Simulation summary

Compound & Space group & Case & Theory & Formation energy [eV/atom] & measured \\
\hline
CsMo$_{2}$NbS$_{6}$ & P$\bar{6}$2m & - & r2SCAN+rVV10 & -1.26 & - \\
monoclinic Ce1 F6 Hg1 & No. 11 & without spin polarization & r²SCAN & -3.10 & - \\
Hf$_{2}$HgSe & P$\bar{6}$m2 & - & r²SCAN & -0.59 & - \\
BBaF$_{7}$Zn & P2$_{1}$ & - & r2SCAN+rVV10 & -3.32 & - \\
MnCoGa2 & I4/mmm & - & r²SCAN & -0.13 & - \\
Cs$_{2}$O$_{5}$Ti$_{2}$ & R$\bar{3}$m & - & r²SCAN & -2.81 & - \\
triclinic At6 Ba1 Th1 & No. 1 & without spin polarization & r²SCAN & -1.36 & - \\
Co3ScSnO8 & R-3m & no spin & r2SCAN+U & -1.80 & - \\
MnO$_{6}$ReSr$_{2}$ & R$\bar{3}$ & - & r2SCAN+U & -2.58 & - \\
MoNb$_{2}$RbRe$_{3}$Te$_{6}$ & Pm & - & r²SCAN & -0.45 & - \\
Al$_{4}$Cu$_{3}$Ir & P4/mmm & - & r²SCAN & -0.43 & - \\
C15 Co$_{2}$Sc & - & NM calculation & PBE & -0.34 & Co2Sc (Fd-3m): formation enthalpy = -97.5 kJ/mol (give or take 0.022, by direct synthesis calorimetry) \\
Cl$_{6}$NiV & R$\bar{3}$ & - & r2SCAN+U & -1.05 & - \\
AuMn & P4/mmm & - & r²SCAN & -0.34 & - \\
Mg2CuAs2 & P3m1 & - & PBEsol & -0.33 & - \\
Co$_{2}$LaNaO$_{6}$ & P2$_{1}$ & - & r²SCAN & -1.83 & - \\
PdTlY & P$\bar{6}$2m & - & PBE & -0.66 & - \\
Ba$_{2}$Sn$_{6}$Te$_{9}$ & P$\bar{3}$1m & - & r²SCAN & -0.62 & - \\
AlLiS$_{2}$ & I$\bar{4}$2d & - & r2SCAN+rVV10 & -1.47 & - \\
O3-FeLiO$_{2}$ & - & - & r2SCAN+U & -1.92 & FeLiO2 (cubic, Fm-3m): formation enthalpy = -769 kJ/mol (298 K) \\
CuGaCr4O8 & F-43m & - & r2SCAN+U & -2.14 & - \\
HgNNi$_{3}$ & Pm$\bar{3}$m & - & r²SCAN & -0.02 & - \\
Li5Fe3Si2O10 & P1 & - & r2SCAN+U & -2.28 & - \\
antifluorite Mg$_{2}$Si & - & - & PBE & -0.16 & formation enthalpy = -67 kJ/mol \\
CaEu2UN4 & I4/mmm & - & r²SCAN & -1.47 & - \\
CaO$_{2}$V & R$\bar{3}$m & - & r2SCAN+U & -2.71 & - \\
O$_{4}$SSr & I$\bar{4}$2m & - & HSE06 & -2.31 & O4SSr (Pnma): formation enthalpy = -1453.1 kJ/mol (298 K) \\
Ag$_{2}$Cl$_{6}$Pd & P$\bar{3}$1m & - & r²SCAN & -0.61 & - \\
H$_{3}$IO$_{2}$ & Cm & - & r2SCAN+D4 & -0.77 & - \\
VCl3 & R-3 & - & r2SCAN+rVV10 & -1.70 & formation enthalpy = -580.8 kJ/mol (298 K, standard value quoted from the CRC Handbook) \\
La$_{2}$MnO$_{6}$V & C2/m & - & r2SCAN+rVV10 & -3.19 & - \\
F$_{7}$RbW & P6$_{3}$mc & - & PBE & -2.77 & - \\